Simulation summary

Compound & Symmetry & System & Functional & Result & experiment \\
\hline
alpha-hexaboron monoxide & - & - & DFT-PBEsol & unit-cell edge length a 5.370 Å; unit-cell edge length c 12.26 Å; mass density 2.631 g cm⁻³; average nearest-neighbour interatomic distance 1.575 Å & a = 5.367, c = 12.325 Å, density = 2.601 g/cm³ \\
lanthanum oxide chloride (LaOCl) & P4/nmm & external pressure of 4.5 GPa & DFT-PBEsol & unit-cell edge length a 4.014 Å; unit-cell edge length c 6.694 Å; mass density 5.862 g cm⁻³; average nearest-neighbour interatomic distance 2.564 Å; distance from chlorine to the closest atom in its first coordination shell 3.004 Å; longest Cl bond length in the first coordination shell 3.327 Å & LaOCl (P4/nmm) at ambient pressure: density = 5.41 g/cm³; LaOCl (PbFCl type, P4/nmm) at ambient pressure: a = 4.11, c = 6.87 Å \\
S2 Se1 Zn3 & I$\bar{4}$m2 & - & DFT-PBEsol & unit-cell edge length a 3.856 Å; unit-cell edge length c 16.34 Å; mass density 4.636 g cm⁻³; average nearest-neighbour interatomic distance 2.347 Å & - \\
antifluorite Li2Te & Fm-3m & at 4.5 GPa & DFT-PBEsol & unit-cell edge length a 6.178 Å; mass density 3.986 g cm⁻³; average nearest-neighbour interatomic distance 2.675 Å; distance from lithium to the closest atom in its first coordination shell 2.675 Å; longest Li bond length in the first coordination shell 2.675 Å; volumetric strain -12.03 % & Li2Te (antifluorite, Fm-3m) at ambient pressure: a = 6.504 Å; Li2Te (fluorite, Fm-3m) at ambient pressure: density = 3.39 g/cm³ (X-ray) \\
K2S & Fm-3m & - & DFT-PBEsol & unit-cell edge length a 7.317 Å; mass density 1.869 g cm⁻³; average nearest-neighbour interatomic distance 3.168 Å & a = 7.406 Å (anti-fluorite, 298 K), density = 1805 kg/m³ (287 K) \\
Sn2GeSi & P-4m2 & - & DFT-r2SCAN & unit-cell edge length a 4.294 Å; unit-cell edge length c 6.061 Å; mass density 5.026 g cm⁻³; average nearest-neighbour interatomic distance 2.620 Å; distance from germanium to the closest atom in its first coordination shell 2.643 Å; longest Ge bond length in the first coordination shell 2.643 Å & - \\
zincblende cadmium(II) selenide & F$\bar{4}$3m & external pressure of 1.5 GPa & DFT-PBEsol & unit-cell edge length a 6.036 Å; mass density 5.780 g cm⁻³; average nearest-neighbour interatomic distance 2.614 Å; distance from selenium to the closest atom in its first coordination shell 2.614 Å; longest Se bond length in the first coordination shell 2.614 Å; volumetric strain -2.635 % & CdSe (zincblende, F-43m) at ambient pressure: a = 6.052 Å (300 K), density = 5.74 g/cm³ (300 K) \\
AuCu3-type YIn3 & Pm-3m & - & DFT-PBEsol & unit-cell edge length a 4.566 Å; mass density 7.560 g cm⁻³; average nearest-neighbour interatomic distance 3.229 Å & a = 4.593 Å \\
B3 aluminum monophosphide & - & under uniaxial strain of +2% in the [111] direction & DFT-PBEsol & unit-cell edge length a 5.497 Å; mass density 2.318 g cm⁻³; average nearest-neighbour interatomic distance 2.375 Å; distance from aluminum to the closest atom in its first coordination shell 2.375 Å; longest Al bond length in the first coordination shell 2.397 Å; strain averaged over the two transverse directions -0.428 % & unstrained AlP (F-43m): a = 5.467 Å; unstrained AlP (cubic, F-43m): density = 2.4 g/cm³ (300 K) \\
α-B & R-3m & -1% biaxial strain in the (0001) plane & DFT-PBEsol & unit-cell edge length a 4.824 Å; unit-cell edge length c 12.51 Å; mass density 2.563 g cm⁻³; average nearest-neighbour interatomic distance 1.713 Å; distance from boron to the closest atom in its first coordination shell 1.663 Å; longest B bond length in the first coordination shell 1.957 Å & unstrained B (α-rhombohedral, R-3m): a = 4.908, c = 12.567 Å (hexagonal axes); unstrained B (β, R-3m): density = 2.34 g/cm³ (single crystal, 293 K) \\
Na3As-type trisodium antimonide & - & (0001) in-plane biaxial strain of -2% & DFT-r2SCAN & unit-cell edge length a 5.213 Å; mass density 2.836 g cm⁻³; average nearest-neighbour interatomic distance 3.086 Å; distance from antimony to the closest atom in its first coordination shell 3.010 Å; longest Sb bond length in the first coordination shell 3.401 Å & unstrained Na3Sb (Na3As type, P63/mmc): a = 5.366 Å, density = 2.69 g/cm³ (X-ray density) \\
aluminium (Al) & - & external pressure of 3 GPa & DFT-PBEsol & unit-cell edge length a 3.970 Å; mass density 2.864 g cm⁻³; average nearest-neighbour interatomic distance 2.807 Å; distance from aluminum to the closest atom in its first coordination shell 2.807 Å; longest Al bond length in the first coordination shell 2.807 Å; volumetric strain -3.302 % & Al (Fm-3m) at ambient pressure: a = 4.04 Å, density = 2.7 g/cm³ (cast) \\
hexagonal close-packed strontium & - & - & DFT-PBEsol & unit-cell edge length a 4.179 Å; unit-cell edge length c 6.916 Å; mass density 2.781 g cm⁻³; average nearest-neighbour interatomic distance 4.179 Å & a = 4.32, c = 7.06 Å (β, hcp), density = 2.55 g/cm³ (hcp, 521 K, X-ray) \\
H-phase Ti$_{2}$CS & - & external pressure of 5 GPa & DFT-PBEsol & unit-cell edge length a 3.139 Å; unit-cell edge length c 11.06 Å; mass density 4.918 g cm⁻³; average nearest-neighbour interatomic distance 2.207 Å; distance from sulfur to the closest atom in its first coordination shell 2.456 Å; longest S bond length in the first coordination shell 2.456 Å & Ti2CS (Ti2CS type, P63/mmc) at ambient pressure: a = 3.209, c = 11.21 Å (298 K); Ti2CS (P63/mmc) at ambient pressure: density = 4.62 g/cm³ (theoretical density from lattice parameters) \\
chalcopyrite-type LiPN$_{2}$ & - & - & DFT-PBEsol & unit-cell edge length a 4.527 Å; unit-cell edge length c 7.257 Å; mass density 2.945 g cm⁻³; average nearest-neighbour interatomic distance 1.752 Å; distance from lithium to the closest atom in its first coordination shell 2.081 Å; longest Li bond length in the first coordination shell 2.081 Å & a = 4.575, c = 7.118 Å \\
YB6 & Pm-3m & - & DFT-r2SCAN & unit-cell edge length a 4.089 Å; mass density 3.734 g cm⁻³; average nearest-neighbour interatomic distance 1.824 Å; distance from yttrium to the closest atom in its first coordination shell 3.004 Å; longest Y bond length in the first coordination shell 3.004 Å & a = 4.08 Å (CaB6 type), density = 3.72 g/cm³ (cubic) \\
yuanjiangite (AuSn) & - & (11$\bar{2}$0) in-plane biaxial strain of -0.8% & DFT-PBEsol & unit-cell edge length a 4.320 Å; unit-cell edge length c 5.490 Å; mass density 11.71 g cm⁻³; average nearest-neighbour interatomic distance 2.799 Å; distance from gold to the closest atom in its first coordination shell 2.745 Å; longest Au bond length in the first coordination shell 2.859 Å & unstrained AuSn (NiAs type, P63/mmc): a = 4.328 Å; unstrained AuSn (δ, P63/mmc): density = 11700 kg/m³ \\
Al1 In1 N2 & R3m & (0001) in-plane biaxial strain of +3% & DFT-PBEsol & unit-cell edge length a 3.400 Å; unit-cell edge length c 16.16 Å; mass density 5.229 g cm⁻³; average nearest-neighbour interatomic distance 1.973 Å; distance from nitrogen to the closest atom in its first coordination shell 1.869 Å; longest N bond length in the first coordination shell 2.184 Å & - \\
Ag & Fm-3m & at 10 GPa & DFT-PBEsol & unit-cell edge length a 3.962 Å; mass density 11.52 g cm⁻³; average nearest-neighbour interatomic distance 2.802 Å; distance from silver to the closest atom in its first coordination shell 2.802 Å; longest Ag bond length in the first coordination shell 2.802 Å; volumetric strain -6.655 % & Ag (Fm-3m) at ambient pressure: a = 4.08 Å, density = 10490 kg/m³ (>99% pure) \\
LaCu2 & P6/mmm & - & DFT-r2SCAN & unit-cell edge length a 4.301 Å; unit-cell edge length c 3.861 Å; mass density 7.141 g cm⁻³; average nearest-neighbour interatomic distance 2.704 Å & a = 4.346, c = 3.82 Å (300 K, powder X-ray diffraction) \\
lithium borocarbide (LiBC) & P6$_{3}$/mmc & external pressure of 3 GPa & DFT-PBEsol & unit-cell edge length a 2.730 Å; unit-cell edge length c 6.846 Å; mass density 2.237 g cm⁻³; average nearest-neighbour interatomic distance 1.826 Å; distance from lithium to the closest atom in its first coordination shell 2.327 Å; longest Li bond length in the first coordination shell 2.327 Å & LiBC (hexagonal layered, ordered B-C layers, P63/mmc) at ambient pressure: a = 2.75, c = 7.058 Å (x-ray diffraction) \\
YScAl2N4 & R-3m & - & DFT-PBEsol & unit-cell edge length a 3.112 Å; unit-cell edge length c 30.05 Å; mass density 4.819 g cm⁻³; average nearest-neighbour interatomic distance 2.155 Å & - \\
delafossite ScCuO$_{2}$ & R$\bar{3}$m & (10$\bar{1}$0) in-plane biaxial strain of +2% & DFT-PBEsol & unit-cell edge length a 3.185 Å; unit-cell edge length c 17.32 Å; mass density 4.520 g cm⁻³; average nearest-neighbour interatomic distance 1.911 Å; distance from copper to the closest atom in its first coordination shell 1.845 Å; longest Cu bond length in the first coordination shell 1.845 Å & unstrained ScCuO2 (3-layer polytype, R-3m): a = 3.216, c = 17.089 Å (diffraction) \\
B1 potassium iodide & - & - & DFT-PBEsol & unit-cell edge length a 7.015 Å; mass density 3.195 g cm⁻³; average nearest-neighbour interatomic distance 3.507 Å & a = 7.066 Å (fcc, 298 K), density = 3.13 g/cm³ (cubic, specific gravity) \\